First-principles data

Bi₄Te₄SeS (P2/m, #10) / r2SCAN+D4 / average volume per atom: 33 A^3/atom
TaNbTiN₃ (Cm, #8) / DFT (PBEsol) / average volume per atom: 10 A^3/atom
Zn₃BeTeS₃ (R3m, #160) / DFT (PBEsol) / average volume per atom: 20 A^3/atom
RbSnInBr4Cl2 (C2), -0.8% biaxial strain in the (001) plane / DFT (r2SCAN) / average volume per atom: 37 A^3/atom
ZrSnS₃Se (Cm, #8) / rVV10 / average volume per atom: 24 A^3/atom
Ta₃P₅ (Cmcm, #63), (010)-plane biaxial strain: -1.5% / hybrid DFT (HSE06) / average volume per atom: 18 A^3/atom
WSi₃C₄ (Amm2, #38), (001)-plane biaxial strain: -4.5% / HSE12s / average volume per atom: 10 A^3/atom
SnLu₄N₂S (P6̄m2, #187) / vdW-DF2 / average volume per atom: 19 A^3/atom
AlNb₂TiC₃ (R3m, #160) / DFT (r2SCAN) / average volume per atom: 12 A^3/atom
Fe₂LaGe₂ (I4/mmm, #139) / DFT (PBEsol) / average volume per atom: 17 A^3/atom
GeSi4C (Imm2) / hybrid DFT (HSE06) / average volume per atom: 17 A^3/atom
L10 PtZn (P4/mmm, #123) / hybrid DFT (HSE06) / average volume per atom: 14 A^3/atom; vs observed: volume 14.40 Å³/atom (diffraction)
Ca3La3AlGa2Si3 (C2) / DFT (PBEsol) / average volume per atom: 25 A^3/atom
TaLa₃O₇ (C222₁, #20) / DFT (r2SCAN) / average volume per atom: 15 A^3/atom
CaC2-type BaO₂, uniaxial [100] strain of -3% / PET-MAD-S 1.6 (machine-learned potential) / average volume per atom: 16 A^3/atom; vs observed: unstrained BaO2 (I4/mmm): volume 16.52 Å³/atom (diffraction)
Al₃CuRu₂ (Cmmm, #65) / SOGGA / average volume per atom: 13 A^3/atom